Relaxed structures from a DFT study of La on Ga's site in Ga2O3 (R-3c); neutral, La relaxed off the site

They can include metastable forms, forms that only their symmetry keeps from distorting, and reference structures, such as a clean host or a free molecule. Many lattices were held, and may come from another functional.

A supercell with the defect (31 Ga, 1 La and 48 O atoms), relaxed in r2SCAN:
80
Lattice="-4.9964 -8.6539 0 -9.9927 0 0 -4.9964 -2.8846 -8.9768" pbc="T T T"
Ga -14.992 -8.654 -8.678
Ga -10.019 -8.541 -8.713
Ga -12.383 -4.363 -8.714
Ga -7.584 -4.404 -8.713
O -8.823 -9.72 -7.858
O -9.207 -7.018 -7.867
O -11.473 -5.828 -7.869
O -13.999 -4.811 -7.857
O -9.307 -4.458 -7.867
O -7.162 -2.777 -7.858
O -14.098 -10.058 -7.816
O -11.727 -8.81 -7.835
O -16.655 -8.725 -7.816
O -14.225 -7.177 -7.815
O -6.492 -5.748 -7.835
O -11.766 -2.744 -7.836
La -4.999 -2.886 -7.539
Ga -12.489 -7.23 -7.021
Ga -7.484 -7.198 -7.021
Ga -10.014 -2.88 -7.02
Ga -12.565 -10.087 -6.391
Ga -17.446 -10.041 -6.392
Ga -14.966 -5.837 -6.391
Ga -9.995 -5.769 -6.436
O -15.74 -10.224 -5.565
O -10.828 -10.191 -5.565
O -13.261 -8.52 -5.564
O -8.242 -8.494 -5.567
O -15.977 -7.223 -5.563
O -10.974 -7.216 -5.605
O -13.23 -5.93 -5.567
O -8.253 -5.896 -5.606
O -5.753 -4.281 -5.567
O -10.761 -4.201 -5.607
O -8.515 -2.89 -5.565
O -13.408 -2.841 -5.567
Ga -14.992 -8.655 -4.76
Ga -10.007 -8.658 -4.791
Ga -12.492 -4.317 -4.792
Ga -7.489 -4.336 -4.79
Ga -5 -2.885 -4.302
Ga -12.49 -7.202 -4.176
Ga -7.507 -7.213 -4.176
Ga -9.989 -2.892 -4.176
O -9.258 -7.335 -3.371
O -11.722 -5.621 -3.372
O -9.006 -4.348 -3.373
O -3.999 -4.295 -3.393
O -6.72 -3.043 -3.392
O -4.277 -1.312 -3.393
O -6.511 -8.654 -3.33
O -11.552 -8.643 -3.313
O -14.235 -7.342 -3.329
O -6.728 -5.679 -3.313
O -11.705 -2.98 -3.311
O -9.24 -1.307 -3.329
Ga -4.955 -5.736 -2.57
Ga -7.492 -1.495 -2.57
Ga -2.55 -1.42 -2.57
Ga -9.996 -5.769 -2.54
Ga -14.991 -8.654 -1.957
Ga -10.029 -8.644 -1.979
Ga -7.489 -4.362 -1.979
Ga -12.467 -4.302 -1.979
O -8.296 -8.802 -1.187
O -13.469 -5.725 -1.187
O -8.222 -2.785 -1.189
O -10.764 -7.075 -1.126
O -8.483 -5.783 -1.125
O -10.74 -4.455 -1.126
O -5.745 -4.46 -1.141
O -3.264 -2.747 -1.139
O -5.988 -1.452 -1.139
O -13.312 -8.761 -0.982
O -5.748 -7.152 -0.979
O -10.924 -1.401 -0.979
Ga -7.575 -7.238 -0.291
Ga -12.478 -7.131 -0.292
Ga -9.933 -2.94 -0.291
Ga -4.999 -2.885 -0.305

A supercell with the defect (63 Ga, 1 La and 96 O atoms), relaxed in r2SCAN:
160
Lattice="9.9927 -5.7693 -4.4884 0 11.5386 -4.4884 9.9927 5.7693 4.4884" pbc="T T T"
La 9.993 5.769 -7.535
Ga 10.013 2.827 -6.39
Ga 7.433 7.222 -6.39
Ga 12.531 7.259 -6.39
O 9.242 -1.556 -5.617
O 8.998 1.423 -5.6
O 11.759 2.734 -5.585
O 9.234 4.381 -5.565
O 6.481 5.757 -5.585
O 11.574 5.807 -5.565
O 9.169 7.12 -5.565
O 14.254 7.081 -5.6
O 6.726 8.804 -5.6
O 11.737 8.817 -5.585
O 16.711 8.782 -5.617
O 4.024 10.082 -5.618
Ga 10.014 0.031 -4.775
Ga 7.499 4.31 -4.775
Ga 12.503 4.34 -4.774
Ga 5.013 8.62 -4.775
Ga 9.975 8.659 -4.774
Ga 14.951 8.657 -4.775
Ga 9.993 5.769 -4.277
Ga 9.972 -2.762 -4.227
Ga 7.488 1.435 -4.182
Ga 12.502 1.452 -4.192
Ga 4.999 5.755 -4.191
Ga 14.998 5.767 -4.181
Ga 17.391 10.017 -4.226
Ga 2.615 10.053 -4.226
Ga 7.492 10.106 -4.182
Ga 12.477 10.101 -4.192
O 11.179 -3.951 -3.377
O 8.257 -3.029 -3.353
O 5.752 -1.293 -3.364
O 10.758 -1.24 -3.368
O 8.474 -0.002 -3.362
O 13.479 0.006 -3.373
O 5.745 1.313 -3.365
O 10.751 1.341 -3.367
O 13.255 3.024 -3.362
O 5.984 4.317 -3.362
O 10.982 4.345 -3.367
O 15.976 4.319 -3.365
O 3.259 5.632 -3.373
O 8.265 5.624 -3.367
O 18.229 5.627 -3.363
O 5.779 7.327 -3.367
O 10.731 7.338 -3.367
O 15.75 7.34 -3.362
O 3.54 8.611 -3.368
O 13.448 8.64 -3.367
O 18.48 8.665 -3.353
O 0.982 9.602 -3.377
O 15.68 9.937 -3.367
O 5.754 9.97 -3.362
O 10.739 9.968 -3.362
O 3.242 11.672 -3.353
O 8.257 11.677 -3.365
O 13.241 11.67 -3.374
O 17.817 11.657 -3.377
O 5.997 12.973 -3.363
O 8.242 2.995 -3.341
O 13.271 5.64 -3.341
O 8.465 8.673 -3.341
Ga 7.496 -1.443 -2.534
Ga 12.499 -1.44 -2.547
Ga 4.994 2.888 -2.543
Ga 9.997 2.909 -2.548
Ga 14.988 2.881 -2.543
Ga 2.496 7.203 -2.547
Ga 7.513 7.196 -2.548
Ga 12.467 7.204 -2.548
Ga 17.487 7.213 -2.534
Ga 4.995 11.537 -2.534
Ga 9.996 11.539 -2.543
Ga 14.983 11.545 -2.547
Ga 4.998 0.001 -1.955
Ga 14.963 0.006 -1.974
Ga 2.516 4.346 -1.974
Ga 7.5 4.325 -1.954
Ga 12.49 4.333 -1.954
Ga 17.485 4.328 -1.955
Ga 9.988 8.65 -1.954
Ga 7.494 12.979 -1.955
Ga 12.498 12.956 -1.975
Ga 9.992 0.018 -1.943
Ga 5.011 8.645 -1.943
Ga 14.974 8.645 -1.943
O 16.697 -0.141 -1.18
O 1.522 2.918 -1.18
O 11.759 14.53 -1.18
O 9.006 -1.43 -1.118
O 14 -1.429 -1.116
O 6.733 -0.128 -1.12
O 11.731 -0.117 -1.127
O 4.254 1.575 -1.124
O 9.232 1.581 -1.113
O 14.219 1.582 -1.145
O 6.525 2.881 -1.114
O 11.501 2.899 -1.123
O 16.494 2.897 -1.124
O 4.253 4.202 -1.144
O 9.234 4.199 -1.11
O 14.228 4.21 -1.114
O 1.755 5.898 -1.116
O 6.752 5.899 -1.123
O 11.732 5.898 -1.111
O 16.73 5.895 -1.12
O 4.026 7.207 -1.127
O 9.011 7.212 -1.11
O 13.999 7.205 -1.113
O 6.746 8.522 -1.113
O 11.724 8.511 -1.123
O 16.72 8.514 -1.118
O 4.251 10.223 -1.118
O 9.225 10.217 -1.114
O 14.221 10.218 -1.127
O 6.515 11.541 -1.12
O 11.505 11.524 -1.145
O 9.229 12.836 -1.124
O 14.222 12.839 -1.116
O 1.687 -0.105 -1
O 19.233 1.514 -1
O 9.058 15.899 -1
Ga 7.501 1.434 -0.297
Ga 12.484 1.449 -0.313
Ga 17.395 1.436 -0.292
Ga 2.54 1.526 -0.292
Ga 5.005 5.772 -0.312
Ga 9.993 5.769 -0.309
Ga 14.993 5.779 -0.297
Ga 7.484 10.095 -0.297
Ga 12.488 10.087 -0.313
Ga 10.044 14.345 -0.292
Ga 5.053 2.901 0.29
Ga 9.988 2.884 0.295
Ga 14.947 2.925 0.29
Ga 7.496 7.216 0.295
Ga 12.493 7.208 0.295
Ga 9.978 11.482 0.29
O 10.965 1.438 1.107
O 15.868 1.521 1.148
O 3.377 2.805 1.148
O 13.222 2.759 1.095
O 5.771 4.478 1.095
O 10.741 4.463 1.14
O 8.487 5.775 1.14
O 5.756 7.093 1.107
O 10.751 7.07 1.14
O 13.258 8.777 1.107
O 10.985 10.071 1.095
O 10.734 12.981 1.147
O 8.26 2.779 1.155
O 13.449 5.764 1.155
O 8.269 8.765 1.155
Ga 12.478 4.303 1.94
Ga 7.48 4.351 1.94
Ga 10.02 8.654 1.941
Ga 9.993 5.769 2.513

A supercell with the defect (31 Ga, 1 La and 48 O atoms), relaxed in HSE06:
80
Lattice="-4.9859 -8.6358 0 -9.9717 0 0 -4.9859 -2.8786 -8.9693" pbc="T T T"
Ga -14.958 -8.636 -8.665
Ga -9.996 -8.521 -8.706
Ga -12.353 -4.353 -8.707
Ga -7.566 -4.395 -8.707
O -8.803 -9.702 -7.863
O -9.185 -7.004 -7.862
O -11.448 -5.815 -7.864
O -13.97 -4.798 -7.863
O -9.283 -4.448 -7.862
O -7.141 -2.77 -7.863
O -14.069 -10.038 -7.812
O -11.698 -8.788 -7.83
O -16.618 -8.703 -7.812
O -14.189 -7.163 -7.811
O -6.48 -5.735 -7.83
O -11.737 -2.742 -7.83
La -4.986 -2.88 -7.526
Ga -12.459 -7.214 -7.023
Ga -7.467 -7.182 -7.023
Ga -9.991 -2.874 -7.022
Ga -12.538 -10.064 -6.387
Ga -17.405 -10.018 -6.388
Ga -14.932 -5.827 -6.387
Ga -9.972 -5.757 -6.428
O -15.706 -10.199 -5.562
O -10.803 -10.167 -5.566
O -13.232 -8.505 -5.561
O -8.224 -8.479 -5.566
O -15.937 -7.208 -5.561
O -10.947 -7.201 -5.602
O -13.201 -5.915 -5.567
O -8.234 -5.881 -5.603
O -5.74 -4.274 -5.567
O -10.737 -4.193 -5.604
O -8.493 -2.884 -5.565
O -13.375 -2.835 -5.567
Ga -14.958 -8.636 -4.762
Ga -9.983 -8.64 -4.796
Ga -12.464 -4.308 -4.796
Ga -7.471 -4.325 -4.795
Ga -4.986 -2.878 -4.297
Ga -12.461 -7.187 -4.172
Ga -7.489 -7.198 -4.172
Ga -9.966 -2.886 -4.172
O -9.235 -7.317 -3.372
O -11.693 -5.611 -3.373
O -8.987 -4.339 -3.373
O -3.989 -4.285 -3.396
O -6.702 -3.036 -3.395
O -4.266 -1.31 -3.396
O -11.529 -8.626 -3.312
O -6.497 -8.635 -3.329
O -14.202 -7.324 -3.328
O -6.708 -5.669 -3.312
O -11.678 -2.97 -3.31
O -9.216 -1.306 -3.329
Ga -4.938 -5.722 -2.577
Ga -7.474 -1.497 -2.577
Ga -2.546 -1.414 -2.577
Ga -9.972 -5.757 -2.544
Ga -14.957 -8.636 -1.953
Ga -10.01 -8.624 -1.978
Ga -7.471 -4.357 -1.977
Ga -12.435 -4.291 -1.977
O -8.281 -8.782 -1.194
O -13.435 -5.709 -1.194
O -8.201 -2.784 -1.196
O -10.743 -7.061 -1.127
O -8.46 -5.774 -1.125
O -10.714 -4.441 -1.127
O -5.73 -4.45 -1.141
O -3.256 -2.741 -1.139
O -5.972 -1.449 -1.14
O -13.284 -8.74 -0.983
O -5.735 -7.139 -0.98
O -10.896 -1.398 -0.98
Ga -7.555 -7.227 -0.301
Ga -12.454 -7.116 -0.301
Ga -9.907 -2.93 -0.301
Ga -4.986 -2.879 -0.31

A supercell with the defect (31 Ga, 1 La and 48 O atoms), relaxed in PBEsol:
80
Lattice="-5.0039 -8.667 0 -10.0078 0 0 -5.0039 -2.889 -8.9679" pbc="T T T"
Ga -15.012 -8.667 -8.663
Ga -10.032 -8.553 -8.699
Ga -12.398 -4.368 -8.7
Ga -7.593 -4.411 -8.7
O -8.835 -9.736 -7.852
O -9.22 -7.026 -7.86
O -11.486 -5.837 -7.864
O -14.019 -4.816 -7.851
O -9.319 -4.466 -7.861
O -7.167 -2.781 -7.851
O -14.112 -10.073 -7.812
O -11.744 -8.823 -7.831
O -16.68 -8.741 -7.812
O -14.247 -7.183 -7.81
O -6.498 -5.758 -7.832
O -11.781 -2.745 -7.832
La -5.004 -2.891 -7.54
Ga -12.507 -7.24 -7.026
Ga -7.493 -7.211 -7.026
Ga -10.026 -2.882 -7.025
Ga -17.472 -10.059 -6.38
Ga -12.577 -10.102 -6.379
Ga -14.988 -5.843 -6.379
Ga -10.008 -5.778 -6.424
O -15.76 -10.242 -5.563
O -10.833 -10.209 -5.572
O -13.277 -8.532 -5.562
O -8.251 -8.507 -5.564
O -16 -7.233 -5.561
O -10.991 -7.226 -5.602
O -13.247 -5.941 -5.565
O -8.261 -5.907 -5.604
O -5.762 -4.279 -5.574
O -10.774 -4.205 -5.604
O -13.432 -2.851 -5.574
O -8.527 -2.894 -5.563
Ga -15.012 -8.668 -4.768
Ga -10.02 -8.672 -4.799
Ga -12.509 -4.323 -4.8
Ga -7.497 -4.342 -4.798
Ga -5.005 -2.888 -4.297
Ga -12.506 -7.212 -4.166
Ga -7.517 -7.224 -4.167
Ga -10.001 -2.897 -4.166
O -9.271 -7.347 -3.371
O -11.738 -5.626 -3.372
O -9.015 -4.355 -3.373
O -4.002 -4.301 -3.396
O -6.727 -3.048 -3.394
O -4.282 -1.312 -3.395
O -11.565 -8.657 -3.314
O -6.516 -8.666 -3.33
O -14.255 -7.354 -3.329
O -6.736 -5.684 -3.313
O -11.722 -2.984 -3.312
O -9.252 -1.306 -3.329
Ga -4.959 -5.745 -2.579
Ga -7.501 -1.498 -2.579
Ga -2.552 -1.42 -2.579
Ga -10.009 -5.778 -2.548
Ga -15.011 -8.667 -1.952
Ga -10.042 -8.655 -1.973
Ga -7.499 -4.37 -1.972
Ga -12.482 -4.309 -1.972
O -8.305 -8.818 -1.189
O -13.49 -5.732 -1.188
O -8.23 -2.788 -1.192
O -10.779 -7.084 -1.128
O -8.494 -5.793 -1.126
O -10.751 -4.463 -1.128
O -5.749 -4.469 -1.144
O -3.266 -2.75 -1.142
O -5.996 -1.454 -1.142
O -13.33 -8.775 -0.982
O -5.753 -7.164 -0.978
O -10.938 -1.402 -0.978
Ga -7.582 -7.251 -0.299
Ga -12.497 -7.143 -0.3
Ga -9.945 -2.941 -0.3
Ga -5.004 -2.89 -0.316
